formula & space group & system & method & result \\
\hline
TaMoN & P4/nmm & (001) surface, slab: large & r2SCAN & ΔE_OH* (r2SCAN) -1.15 eV \\
La3Ta2N6 & I4/mmm & (001) surface & r2SCAN & surface energy γ 1.09 J/m2 \\
Lu2Si2O7 & C2/m & - & an estimate of Ce³⁺'s light (PBEsol ΔSCF and a learned potential's force constants, scaled to measurement) & predicted energy of the 5d–4f luminescence of Ce³⁺ 3.41 eV \\
Fe65Si63 & Pm-3m & without spin polarization & r2SCAN & E_f -0.26 eV per atom \\
Sc4N2S3 & C2/m & - & r2SCAN & calculated minimum vertical gap between the valence and conduction bands 1.76 eV \\
ZrGe2 & Fddd & - & r2SCAN & ρ_calc 7.24 g/cm^3; decomposition energy ΔEd (compound minus competing phases) 90 meV per atom; cohesive energy of the solid 5.02 eV per atom; Fermi-level density of states 0.33 per eV per atom \\
Mn3Pd5Sn2 & R-3m & (10-14) surface & r2SCAN & E_vac − EF 4.35 eV \\
gamma′-Fe3PtN & - & - & r2SCAN & E_f -0.22 eV per atom \\